- tetragonal ScAlN2 in P4/mmm, #123: PET-OMAD-S (machine-learned potential) Hill shear modulus 173.7 GPa, polycrystalline Young's modulus (Hill) 407.2 GPa, elastic tensor component C11 475.1 GPa, elastic tensor component C12 45.45 GPa, elastic tensor component C13 110.7 GPa, elastic tensor component C33 380.1 GPa
- trigonal Ta3Nb5N8 in P3m1, #156: MACE-MPA-0 (machine-learned potential) Hill shear modulus 173.4 GPa, polycrystalline Young's modulus (Hill) 455.3 GPa, elastic tensor component C11 665.1 GPa, elastic tensor component C12 279.1 GPa, elastic tensor component C13 242.8 GPa, elastic tensor component C33 791.2 GPa
- tetragonal Ge2SSe in P4/mmm, #123: r2SCAN Hill shear modulus 51.23 GPa, polycrystalline Young's modulus (Hill) 121.6 GPa, elastic tensor component C11 129.5 GPa, elastic tensor component C12 56.82 GPa, elastic tensor component C13 7.90 GPa, elastic tensor component C33 178.9 GPa
- monoclinic ZrTa2N3 in C2/m, #12: MACE-MPA-0 (machine-learned potential) Hill shear modulus 65.08 GPa, polycrystalline Young's modulus (Hill) 182.2 GPa, ν_H 0.400, isotropic aggregate V_P 5.708 km s⁻¹, polycrystalline transverse sound velocity 2.330 km s⁻¹, Debye temperature from elastic constants 348.6 K
- trigonal InGa3S4 in P3m1, #156: PET-OMat-S+D3(BJ) (machine-learned potential) Hill shear modulus 21.22 GPa, polycrystalline Young's modulus (Hill) 52.24 GPa, elastic tensor component C11 97.51 GPa, elastic tensor component C12 25.45 GPa, elastic tensor component C13 9.10 GPa, elastic tensor component C33 40.76 GPa
- rock-salt PbSe in Fm-3m: PBEsol Hill shear modulus 30.40 GPa, polycrystalline Young's modulus (Hill) 76.76 GPa, elastic tensor component C11 138.6 GPa, elastic tensor component C12 11.55 GPa, elastic tensor component C44 17.64 GPa [lab value: shear modulus 25.4 GPa, Young's modulus 64.3 GPa (polycrystal, resonant ultrasound spectroscopy), C11 123.7 GPa (300 K), C12 19.7 GPa (rock salt, 77.4 K), C44 15.9 GPa (300 K)]
- rhombohedral V3InO6 in R3, #146: PET-OMat-S (machine-learned potential) Hill shear modulus 66.25 GPa, polycrystalline Young's modulus (Hill) 177.7 GPa, elastic tensor component C11 289.3 GPa, elastic tensor component C12 166.4 GPa, elastic tensor component C13 131.4 GPa, elastic tensor component C33 250.9 GPa
- trigonal GaAl2P3 in P3m1, #156: r2SCAN Hill shear modulus 53.93 GPa, polycrystalline Young's modulus (Hill) 134.8 GPa, elastic tensor component C11 172.8 GPa, elastic tensor component C12 54.44 GPa, elastic tensor component C13 44.45 GPa
- trigonal In3Ga2AlAs6 in P3m1, #156: PET-OMat-S+D3(BJ) (machine-learned potential) Hill shear modulus 29.18 GPa, polycrystalline Young's modulus (Hill) 75.42 GPa, elastic tensor component C11 100.9 GPa, elastic tensor component C12 45.39 GPa, elastic tensor component C13 31.98 GPa, elastic tensor component C33 124.9 GPa
- trigonal S in P3_121, #152: RPBE (remark: doubtful: it relaxed to a cell whose proportions differ from the given one's by over 8%) Hill shear modulus 4.85 GPa, polycrystalline Young's modulus (Hill) 12.30 GPa, elastic tensor component C11 6.60 GPa, elastic tensor component C12 2.66 GPa, elastic tensor component C13 2.82 GPa [lab value: S (Fddd): Young's modulus 19.5 GPa; S (orthorhombic, Fddd): shear modulus 5.3 GPa (single crystal, 298 K, isotropic aggregate value)]
- rhombohedral Nb4TiCN4 in R3m, #160: PET-OMat-S (machine-learned potential) Hill shear modulus 115.9 GPa, polycrystalline Young's modulus (Hill) 304.6 GPa, elastic tensor component C11 423.8 GPa, elastic tensor component C12 169.9 GPa, elastic tensor component C13 221.8 GPa, elastic tensor component C33 383.6 GPa [lab value: Nb4TiCN4 (alloy, Fm-3m): Young's modulus 460 GPa (sound velocity)]
- hexagonal Pb3Si in P6_3mc, #186: PET-OMat-S (machine-learned potential) Hill shear modulus 4.61 GPa, polycrystalline Young's modulus (Hill) 13.13 GPa, elastic tensor component C11 33.26 GPa, elastic tensor component C12 23.11 GPa, elastic tensor component C13 32.17 GPa, elastic tensor component C33 41.66 GPa
- Zr2PtCu in P4/mmm: PET-OMat-S (machine-learned potential) Hill shear modulus 26.55 GPa, polycrystalline Young's modulus (Hill) 74.82 GPa, elastic tensor component C11 160.9 GPa, elastic tensor component C12 128.5 GPa, elastic tensor component C13 125.0 GPa, elastic tensor component C33 156.2 GPa
- monoclinic Ru2FeNi in C2/m, #12: MACE-MPA-0 (machine-learned potential) Hill shear modulus 110.2 GPa, polycrystalline Young's modulus (Hill) 282.4 GPa, ν_H 0.281, isotropic aggregate V_P 5.941 km s⁻¹, polycrystalline transverse sound velocity 3.277 km s⁻¹, Debye temperature from elastic constants 464.7 K
- InGa2P3 in P63mc, on the lattice of InGa2As3: PBE Hill shear modulus 34.89 GPa, polycrystalline Young's modulus (Hill) 78.36 GPa, elastic tensor component C11 83.59 GPa, elastic tensor component C12 14.54 GPa, elastic tensor component C13 4.68 GPa, elastic tensor component C33 96.70 GPa
- Li2TiF6 in P42/mnm, on the lattice of Li2MnF6: PBE Hill shear modulus 30.83 GPa, polycrystalline Young's modulus (Hill) 78.78 GPa, elastic tensor component C11 91.78 GPa, elastic tensor component C12 53.98 GPa, elastic tensor component C13 32.44 GPa